According to r²SCAN, scheelite-type silver(I) perrhenate has an average volume per atom of 13.9 Å^3/atom. When it is measured, the volume is 14.18 Å³/atom (297 K, diffraction). At the HSE06 + SOC level, free holes in orthorhombic ordered Cd0.75Zn0.25O in Pmn2_1 shows a Seebeck coefficient (1e+18 cm⁻³ doping, 900 K) of 774 uV/K, a Seebeck coefficient (1e+19 cm⁻³ doping, 900 K) of 582 uV/K, a Seebeck coefficient (1e+20 cm⁻³ doping, 900 K) of 386 uV/K and a Seebeck coefficient (1e+21 cm⁻³ doping, 900 K) of 199 uV/K. According to r2SCAN+rVV10, orthorhombic germanium(II) sulfide in Pnma (T = 600 K) has a median free path ℓ of the phonons that carry heat of 11 nm, a median group velocity of heat-carrying phonons of 2.0 km s⁻¹ and a median relaxation time of heat-carrying phonons of 4.9 ps. According to r2SCAN+rVV10, trigonal Sr2BaTe3 in P-3m1 (T = 300 K) has a median free path ℓ of the phonons that carry heat of 29 nm, a median group velocity of heat-carrying phonons of 1.7 km s⁻¹ and a median relaxation time of heat-carrying phonons of 15 ps. At the r2SCAN + SOC level, free holes in orthorhombic NbCu2KS4 in Ama2 shows a Seebeck coefficient (1e+18 cm⁻³ doping, 300 K) of 647 uV/K, a Seebeck coefficient (1e+19 cm⁻³ doping, 300 K) of 450 uV/K, a Seebeck coefficient (1e+20 cm⁻³ doping, 300 K) of 261 uV/K and a Seebeck coefficient (1e+21 cm⁻³ doping, 300 K) of 96 uV/K. According to r²SCAN, CrSi2-type niobium digermanide has a Nb-projected mean phonon frequency of 187 1/cm and a Ge-projected mean phonon frequency of 174 1/cm. At the PBEsol level, cubic Co21W2B6 in Fm-3m shows a resistivity ρ at 300 K of 40.0 μΩ cm. At the r2SCAN + SOC level, holes in Sn2O3 in R-3 shows a Seebeck coefficient (1e+18 cm⁻³ doping, 900 K) of 609 uV/K, a Seebeck coefficient (1e+19 cm⁻³ doping, 900 K) of 412 uV/K, a Seebeck coefficient (1e+20 cm⁻³ doping, 900 K) of 226 uV/K and a Seebeck coefficient (1e+21 cm⁻³ doping, 900 K) of 108 uV/K. According to r²SCAN, monoclinic ZnCa2AsN in P2_1/m (T = 300 K) has a lattice contribution to the thermal conductivity along a within one grain of size 100 nm of 2.5 W/(m K), a grain-interior phonon thermal conductivity parallel to b at 100 nm grain size of 3.7 W/(m K) and a κL along c in a single 100 nm grain of 1.6 W/(m K). At the r2SCAN+U level, ilmenite-type manganese metastannate in R-3 (T = 300 K) shows a phonon frequency below which 50% of the heat is carried of 62 1/cm and a phonon frequency below which 90% of the heat is carried of 167 1/cm. According to HSE06, hibonite (calcium hexaluminate) has a high-frequency dielectric constant ε∞ of 3.04, a refractive index of 1.74, an optical anisotropy Δn of 0.004, an optical reflectivity at photon energies below Eg of 0.073 and a high-frequency polarizability α∞ of 28.2 Å³ per formula unit. When CaAl12O19 (P63/mmc) is measured, the refractive index is 1.7 (single crystal, approximate, 1-2% Nd). According to r2SCAN+rVV10, rhombohedral germanium(II) selenide in R-3m has a Ge-projected mean phonon frequency of 141 1/cm and a Se-projected mean phonon frequency of 136 1/cm. At the r²SCAN level, tetragonal Hf2Gd2O5S2 in I4/mmm shows a Gd-projected mean phonon frequency of 118 1/cm, a Hf-projected mean phonon frequency of 175 1/cm, an O-projected mean phonon frequency of 421 1/cm and a S-projected mean phonon frequency of 237 1/cm. At the r²SCAN level, monoclinic AuCsSe3 in C2/c shows an electron-phonon contribution to the band gap temperature coefficient at 300 K (fixed lattice) of -0.59 meV/K, a constant-volume zero-point band-gap renormalisation of -66 meV and a phonon-induced band gap shift at 300 K (fixed lattice, including zero-point motion) of -208 meV. According to r²SCAN, monoclinic La4Sr3O9 in Cc has a dimensionless Fröhlich coupling strength for electrons of 5.16, an electron polaron binding energy of 305 meV, an electron effective mass including polaronic renormalisation of 11 m_e, a hole polaron coupling constant (Froehlich alpha) of 6.45 and an average ħω_LO of 55 meV. At the HSE06 + SOC level, open-framework elemental silicon (Si24) shows an undoped electrical conductivity over relaxation time at 600 K of 0.00039 ×10¹⁸ per Ω m s and an undoped electrical conductivity over relaxation time at 900 K of 0.019 ×10¹⁸ per Ω m s.